DFT results

When MnFeF6 in C2/c is calculated with r2SCAN+U, the cell volume per atom is 17.3 Å3/atom.
When La2CBr2 in Ibam is calculated with DFT (PBE), the cell volume per atom is 29.7 Å3/atom.
We ran r2SCAN+rVV10 on Ba(PF6)2 in P-3m1 and found that its cell volume per atom is 13.2 Å3/atom.
We ran r2SCAN+U on CsFeCrO4 in Pna21 and found that its cell volume per atom is 18.3 Å3/atom.
When aluminogermanate sodalite Na4Al3Ge3O12Br is calculated with r2SCAN meta-GGA, the cell volume per atom is 16.3 Å3/atom. Measurements on it find a volume of 16.35 Å³/atom (diffraction).
We ran DFT (PBE) on U3Si2 in Pbam and found that its cell volume per atom is 19.3 Å3/atom.
When SnNb3S6 in P-3m1 is calculated with r2SCAN meta-GGA, the cell volume per atom is 20.8 Å3/atom.
When titanite-type CaGe2O5 in C2/c is calculated with r2SCAN meta-GGA, the cell volume per atom is 11.4 Å3/atom. Measurements on CaGe2O5 (P1) find a volume of 11.28 Å³/atom (diffraction).
We ran DFT (PBE) on Sc7Sn2B10 in P-6m2 and found that its cell volume per atom is 12.7 Å3/atom.
We ran r2SCAN meta-GGA on Rb3Y2CrO6 in C2/m and found that its cell volume per atom is 15.6 Å3/atom.
When Tl3SF in Pnma is calculated with r2SCAN+rVV10, the cell volume per atom is 26.1 Å3/atom.
We ran optB86b-vdW on CaBiO2Br in I4mm and found that its cell volume per atom is 19.5 Å3/atom.
We ran r2SCAN+U on Lu4Fe3O12 in P1 and found that its cell volume per atom is 11.6 Å3/atom.
When CrAsS in Pmn21 is calculated with r2SCAN meta-GGA, the cell volume per atom is 17.9 Å3/atom.
We ran DFT (PBE) on Cs3AgSn4 in Pmmn and found that its cell volume per atom is 45.5 Å3/atom.
When Bi2Ge2Te5 in P3m1 is calculated with vdW-DF-cx, the cell volume per atom is 30.5 Å3/atom.
We ran r2SCAN meta-GGA on Ca3Ag2 in R-3 and found that its cell volume per atom is 29.4 Å3/atom.
We ran r2SCAN meta-GGA on KMoS2 in P-1 and found that its cell volume per atom is 19.5 Å3/atom.
When Ni2In in P63/mmc is calculated with r2SCAN meta-GGA, the cell volume per atom is 13.7 Å3/atom.
When Pd3In in Pm-3m is calculated with DFT (PBE), the cell volume per atom is 16.5 Å3/atom.
We ran r2SCAN meta-GGA on NaMn2P2 in I4/mmm and found that its cell volume per atom is 17.3 Å3/atom.
We ran DFT (PBE) on LiCaP in Pnma and found that its cell volume per atom is 19.1 Å3/atom.
When RbAl(SeO4)2 in C2/m is calculated with r2SCAN meta-GGA, the cell volume per atom is 16.0 Å3/atom.
We ran r2SCAN0 on PKU-5 (Al4B6O15) and found that its cell volume per atom is 9.6 Å3/atom.